{"compound": "tetragonal AlTc2", "space_group": "I4/mmm", "system": "compare: elements", "method": "DFT-PBEsol", "volume calculated with the PBEsol functional [Å³/atom]": 13.77, "E_form at the PBEsol level [eV atom⁻¹]": -0.399}
{"compound": "cubic MgTe (magnesium telluride)", "space_group": "Pm-3n", "system": "compare: structure", "method": "DFT-PBEsol", "volume calculated with the PBEsol functional [Å³/atom]": 41.48, "E_form at the PBEsol level [eV atom⁻¹]": -0.726, "expt.": "MgTe (P63mc): volume = 32.42 Å³/atom (diffraction), formation enthalpy = -208 kJ/mol (powder, tabulated experimental enthalpy)"}
{"compound": "cubic InPt4Y", "space_group": "F-43m", "system": "compare: mixture", "method": "DFT-PBEsol", "volume calculated with the PBEsol functional [Å³/atom]": 17.87, "E_form at the PBEsol level [eV atom⁻¹]": -0.803}
{"compound": "tetragonal LuLiO2", "space_group": "I41/amd", "system": "compare: structure", "method": "DFT-PBEsol", "volume calculated with the PBEsol functional [Å³/atom]": 11.70, "E_form at the PBEsol level [eV atom⁻¹]": -2.987}
{"compound": "tetragonal AlRh5Sc2B2", "space_group": "P4/mbm", "system": "compare: elements", "method": "DFT-PBEsol", "volume calculated with the PBEsol functional [Å³/atom]": 12.88, "E_form at the PBEsol level [eV atom⁻¹]": -0.974}
{"compound": "tetragonal ZnCr2Sc", "space_group": "P4/nmm", "system": "compare: mixture", "method": "DFT-PBEsol", "volume calculated with the PBEsol functional [Å³/atom]": 14.37, "E_form at the PBEsol level [eV atom⁻¹]": -0.038, "largest magnetic moment on any atom in GGA-PBEsol [μ_B]": 1.29}
{"compound": "tetragonal CdHgMn2", "space_group": "I4/mmm", "system": "compare: mixture", "method": "DFT-PBEsol", "volume calculated with the PBEsol functional [Å³/atom]": 16.58, "E_form at the PBEsol level [eV atom⁻¹]": 0.342, "largest magnetic moment on any atom in GGA-PBEsol [μ_B]": 3.62}
{"compound": "calcite-type aluminum orthoborate", "system": "compare: mixture", "method": "DFT-PBEsol", "volume calculated with the PBEsol functional [Å³/atom]": 7.94, "E_form at the PBEsol level [eV atom⁻¹]": -2.785, "expt.": "volume = 7.91 Å³/atom (diffraction)"}
{"compound": "orthorhombic Cu5ThSb3", "space_group": "Cmcm", "system": "compare: mixture", "method": "DFT-PBEsol", "volume calculated with the PBEsol functional [Å³/atom]": 18.45, "E_form at the PBEsol level [eV atom⁻¹]": -0.147}
{"compound": "γ-copper iodide", "space_group": "F-43m", "system": "compare: mixture", "method": "DFT-PBEsol", "volume calculated with the PBEsol functional [Å³/atom]": 26.21, "E_form at the PBEsol level [eV atom⁻¹]": -0.114, "expt.": "volume = 27.74 Å³/atom (diffraction), formation enthalpy = -67.8 kJ/mol (298.15 K)"}
{"compound": "rhombohedral Be17Fe2", "space_group": "R-3m", "system": "compare: mixture", "method": "DFT-PBEsol", "volume calculated with the PBEsol functional [Å³/atom]": 7.98, "E_form at the PBEsol level [eV atom⁻¹]": -0.108, "largest magnetic moment on any atom in GGA-PBEsol [μ_B]": 0.00}
{"compound": "tetragonal Nb5Si3 (pentaniobium trisilicide)", "space_group": "I4/mcm", "system": "compare: mixture", "method": "DFT-PBEsol", "volume calculated with the PBEsol functional [Å³/atom]": 15.82, "E_form at the PBEsol level [eV atom⁻¹]": -0.734, "expt.": "volume = 15.91 Å³/atom (diffraction), formation enthalpy = -0.6695 eV/atom (powder, 298 K, direct synthesis calorimetry)"}
{"compound": "tetragonal CoNbY", "space_group": "P4/nmm", "system": "compare: mixture", "method": "DFT-PBEsol", "volume calculated with the PBEsol functional [Å³/atom]": 19.37, "E_form at the PBEsol level [eV atom⁻¹]": -0.152}
{"compound": "tetragonal RaTl2GeTe4", "space_group": "P-421c", "system": "compare: mixture", "method": "DFT-PBEsol", "volume calculated with the PBEsol functional [Å³/atom]": 34.09, "E_form at the PBEsol level [eV atom⁻¹]": -0.544}
{"compound": "cubic BiCo2Hf", "space_group": "Fm-3m", "system": "compare: mixture", "method": "DFT-PBEsol", "volume calculated with the PBEsol functional [Å³/atom]": 15.57, "E_form at the PBEsol level [eV atom⁻¹]": -0.014, "largest magnetic moment on any atom in GGA-PBEsol [μ_B]": 0.76}
{"compound": "rhombohedral SnAlCoFe7", "space_group": "R3m", "system": "compare: mixture", "method": "DFT-PBEsol", "volume calculated with the PBEsol functional [Å³/atom]": 11.82, "E_form at the PBEsol level [eV atom⁻¹]": -0.048, "largest magnetic moment on any atom in GGA-PBEsol [μ_B]": 2.53}
{"compound": "orthorhombic FeB2 (iron diboride)", "space_group": "Pmmn", "system": "compare: mixture", "method": "DFT-PBEsol", "volume calculated with the PBEsol functional [Å³/atom]": 7.48, "E_form at the PBEsol level [eV atom⁻¹]": -0.329, "largest magnetic moment on any atom in GGA-PBEsol [μ_B]": 0.00, "expt.": "FeB2 (P6/mmm): volume = 8.12 Å³/atom (diffraction)"}